{"formula": "MgAl10O16", "sg": "R3m, no. 160", "case": "neutral V_O (site 4 of 8), 27-atom simulation cell, with respect to the elemental phases", "xc": "WC", "remark": "doubtful: it includes the strain energy of another functional's geometry", "defect formation energy [eV]": 6.5}
{"formula": "alpha-germanium(II) sulfide", "case": "Ru_Ge, 1 out of 16", "xc": "HSE06", "theoretical widest gap near the Fermi level [eV]": 1.746, "theoretical gap between filled and empty levels [eV]": 1.746, "measured": "undoped GeS (Pnma): band gap 1.65 eV"}
{"formula": "Fe3Al", "sg": "Fm-3m", "case": "Ta substituting for Fe (next to 8 Fe), 1 in 24", "xc": "PBEsol", "substitution energy [eV]": -0.5}
{"formula": "montroydite (HgO)", "sg": "Pnma", "xc": "SevenNet-l3i5+D3(BJ) (machine-learned potential)", "volume [Å³ per atom]": 17, "measured": "volume 16.07 Å³/atom (diffraction)"}
{"formula": "NbVMn2", "sg": "P4/mmm, no. 123", "xc": "LDA", "remark": "doubtful: it includes the strain energy of another functional's geometry", "energy of formation [eV per atom]": -0.2}
{"formula": "MnNiSe2", "sg": "P-3m1, no. 164", "case": "(10-10)-oriented surface, slab thickness = 9.4 Å", "xc": "PBEsol", "theoretical band gap [eV]": 0.0}
{"formula": "Zn5S4Se", "sg": "I-4m2", "case": "(100) surface, 5.7 Å film", "xc": "PBEsol+D3(BJ)", "ionization potential [eV]": 5.9}
{"formula": "B2 neptunium monoarsenide", "case": "(110)-oriented surface, slab thickness = 14.6 Å", "xc": "PBEsol", "density of states within about 0.2 eV of the Fermi level [states/eV per atom]": 2.529, "spin polarisation near the Fermi level [%]": 91.65, "largest spin moment on one atom [μB]": 3.877}